At the HSE06 level, Mg2HfTiN4 [P-1] (P2/m order) (remark: doubtful: the cells may differ in a second way, such as a distortion that only some of them made, so their differences needn't come from the stated change) shows a calculated E$_{gap}$ of 1.60 eV.

According to r²SCAN+D3(BJ), Zr$_{2}$PtS$_{6}$ [C2/m] (under an applied pressure of 6 GPa) has a unit-cell parameter a of 12.62 Å, a unit-cell parameter b of 3.559 Å, a c-axis lattice parameter of 7.799 Å, a crystallographic density D$_{x}$ of 5.550 g/cm^3, a mean nearest-neighbour distance of 2.455 Å and an average Zr-site bond length (6 nearest neighbors) of 2.527 Å.

According to r²SCAN+rVV10, Sn$_{4}$Se$_{3}$SC$_{4}$N$_{4}$F$_{4}$ [Pm] (-1.5% (001) biaxial strain) has an E(ε) − E(0) of 1.030 meV atom⁻¹ and an average in-plane stress (tensile positive) of -0.482 GPa.

According to HSE06, ZrNbSi [P$\bar{6}$2m] has a formation energy from the elements of -0.76 eV/atom.

According to r2SCAN, LuScGa$_{2}$O$_{6}$ [P$\bar{3}$] has a volume per atom of 11.4 Å^3/atom.

According to rigid-ion Morse (force field), Al2SiO5 [Pnnm] (+5.4% shear strain between [100] and [001]) has an E(ε) − E(0) of 6.389 meV atom⁻¹ and a τ of 3.606 GPa.

According to r2SCAN, SrCu$_{2}$S$_{2}$ [I4/mmm] has a stiffness matrix element C13 of 50.58 GPa, a stiffness matrix element C33 of 134.4 GPa, a stiffness matrix element C44 of 18.35 GPa, a ν$_{H}$ of 0.333, a longitudinal wave speed c$_{L}$ in a polycrystal of 4.734 km s⁻¹ and a polycrystalline shear wave velocity of 2.366 km s⁻¹.

According to r²SCAN+SOC, zircon-type erbium phosphate has a net spin moment of 0.49 μ_B/atom.

According to HSE06, KAcFeH$_{6}$ [P3m1] has an effective mass of electrons of 1.17 mₑ.

According to HSE06, BaGa2O4 [Pnma] has a calculated E$_{gap}$ of 3.82 eV.

At the PBEsol level, Ni$_{2}$MnGa [I4/mmm] shows a volume per atom of 11.6 Å^3/atom.

According to PBEsol, Mg$_{5}$PrY$_{2}$ [I4/mmm] has a unit-cell parameter a of 5.267 Å, a c-axis lattice parameter of 14.82 Å, a crystallographic density D$_{x}$ of 3.557 g/cm^3 and a mean nearest-neighbour distance of 3.178 Å.

At the r2SCAN level, Ba$_{6}$SSe$_{3}$Te$_{2}$ [C2/m] (-0.8% (100) biaxial strain) shows a volume per atom of 38.0 Å^3/atom.

At the MACE-MPA-0 (machine-learned potential) level, CoCu5 [P4/mmm] shows an incompressibility of 138 GPa.

At the mBEEF level, In$_{6}$N$_{4}$PAs [P3m1] (-2% (0001) biaxial strain) (remark: doubtful) shows an E(ε) − E(0) of 9.133 meV atom⁻¹.

At the PET-MAD-S 1.6+D3(BJ) (machine-learned potential) level, C$_{4}$H$_{9}$N$_{5}$ [C2/c] shows a volume per atom of 8.6 Å^3/atom. Experimentally, it has a volume of 8.69 Å³/atom (150 K, diffraction).

According to optB88-vdW, Mg$_{2}$Ni$_{10}$As$_{3}$P [C2] (+3% (010) biaxial strain) has a near-Fermi-level density of states (DOS, window half-width ≈ 0.4 eV) of 0.646 states/eV per atom.

According to MACE-MPA-0 (machine-learned potential), MoNi$_{9}$Bi$_{2}$ [P4/mmm] has an incompressibility of 148 GPa.

According to PBEsol, TiMo$_{8}$ [I4/mmm] has a near-Fermi-level density of states (DOS, window half-width ≈ 0.2 eV) of 0.535 states/eV per atom, a Voigt–Reuss–Hill shear modulus of 114.8 GPa, a VRH Young's modulus of 300.2 GPa, a stiffness matrix element C11 of 457.1 GPa, a stiffness matrix element C12 of 158.2 GPa and a stiffness matrix element C13 of 158.5 GPa.

At the r2SCAN level, ZrSi$_{6}$C$_{3}$Ge$_{4}$ [Cm] shows a near-Fermi-level density of states (DOS, window half-width ≈ 0.4 eV) of 0.209 states/eV per atom.

According to PBEsol, W3MoO12 [Pmmm] (+1.6% biaxial strain in the (010) plane) (remark: doubtful: the gap is so narrow that the bands may be inverted) has an effective mass of electrons of 0.22 mₑ.

According to WC, CaNbVO$_{6}$ [Cm] (shear strain of +1.5% between the [010] and [100] directions) (remark: doubtful) has an effective mass of electrons of 2.48 mₑ.

According to PBEsol+DMFT, dinickel silicide [Fm$\bar{3}$m] has a highest long-lived on-site d-electron moment in the paramagnetic (PM) phase of 0.070 μ_B, a largest instantaneous d-shell moment m$_{inst}$ of 0.980 μ_B and a quasiparticle mass enhancement of 1.241.

According to AM05, YCu2Sn2 [P4/nmm] has a near-Fermi-level density of states (DOS, window half-width ≈ 0.2 eV) of 0.316 states/eV per atom.